- Lu$_3$ScC$_3$ (lutetium scandium carbide) (No. 9): DFT (r2SCAN) atomic volume 15.1 A^3/atom
- Al$_4$NAsBiSb (No. 6): DFT (PBEsol) atomic volume 23.8 A^3/atom
- Al3Ga3S6Te2Se (Cm): BEEF-vdW atomic volume 25.2 A^3/atom
- SnBiSe3 (P21/m): PET-OMat-S (machine-learned potential) atomic volume 30.1 A^3/atom
- MgAl$_2$S$_4$ (magnesium aluminum sulfide) (No. 121): TM atomic volume 21.3 A^3/atom; vs expt.: MgAl2S4 (Pnma): volume = 19.10 Å³/atom (diffraction)
- Nb2Ru6B (Fm-3m): DFT (r2SCAN) atomic volume 13.7 A^3/atom
- intermetallic ZrTiPd (No. 107): EAM (force field) (remark: doubtful: it relaxed to a cell whose proportions differ from the given one's by over 8%) atomic volume 18.9 A^3/atom
- Pd3Te3Se (Cm): r²SCAN+D3(BJ) atomic volume 22.2 A^3/atom
- Na8Mo2N4SO3 (P1): DFT (PBEsol) atomic volume 16.1 A^3/atom
- InGa$_3$PSb$_3$ (No. 1): DFT (PBEsol) (remark: doubtful: it relaxed to a cell whose proportions differ from the given one's by over 8%) atomic volume 27.7 A^3/atom
- Ba$_2$UCuO$_6$ (barium uranium copper oxide) (No. 87): CHGNet 0.3.0 (machine-learned potential) atomic volume 15.4 A^3/atom
- intermetallic ZrTiV$_3$Ir (No. 160): AM05 atomic volume 15.3 A^3/atom
- TaMo3C2N2 (P-6m2): DFT (PBEsol) atomic volume 10.2 A^3/atom
- Al$_4$B$_2$N$_2$AsP$_3$ (No. 1): DFT (PBEsol) atomic volume 14.2 A^3/atom
- intermetallic Cs$_2$AgBi (No. 63): DFT (r2SCAN) atomic volume 44.5 A^3/atom
- intermetallic Y$_6$AuAg$_5$ (No. 10): DFT (r2SCAN) atomic volume 23.6 A^3/atom
- YAgSnPbS4 (P2/m): MACE-MPA-0 (machine-learned potential) atomic volume 23.9 A^3/atom
- Ca$_4$Zn$_2$Cd$_2$AsP$_3$ (No. 6): DFT (r2SCAN) atomic volume 23.2 A^3/atom
- Hf$_6$Ga$_2$N (hafnium gallium nitride) (No. 164): TM atomic volume 17.8 A^3/atom
- BaSrCrO$_4$ (barium strontium chromium oxide) (No. 11): DFT (PBEsol) atomic volume 16.5 A^3/atom
- CuNiZn$_2$Ge (copper nickel zinc germanide) (No. 10): DFT (PBEsol) atomic volume 13.7 A^3/atom
- intermetallic Au$_8$Sn (No. 139): vdW-DF2 atomic volume 21.6 A^3/atom
- rock-salt ZrN (Fm-3m): r²SCAN+SOC atomic volume 12.1 A^3/atom; vs expt.: volume = 11.99 Å³/atom (diffraction)
- Hf12CoPt3 (Fm-3): MACE-MPA-0 (machine-learned potential) atomic volume 19.6 A^3/atom
- Pd2InSb (P21/c): SevenNet-l3i5 (machine-learned potential) atomic volume 20.0 A^3/atom
- AuSnSb (gold tin antimonide) (No. 216): DFT (PBEsol) atomic volume 25.4 A^3/atom
- CeSb (cerium antimonide) (No. 225): PET-OMat-S (machine-learned potential) atomic volume 33.6 A^3/atom
- TlGeSbBr$_6$ (No. 149): hybrid DFT (HSE06) atomic volume 37.5 A^3/atom
- LiO2Cl (P42/ncm): r²SCAN+D3(BJ) atomic volume 13.5 A^3/atom; vs expt.: volume = 14.35 Å³/atom (293 K, diffraction)
- Fe3Pt2Ni (C2/m): DFT (r2SCAN) atomic volume 13.2 A^3/atom
- HfTa4Ir5 (P4/mmm): PET-OMat-S (machine-learned potential) atomic volume 16.4 A^3/atom
- V$_5$Mn$_6$Ge (vanadium manganese germanide) (No. 65): DFT (r2SCAN) (remark: doubtful) atomic volume 13.5 A^3/atom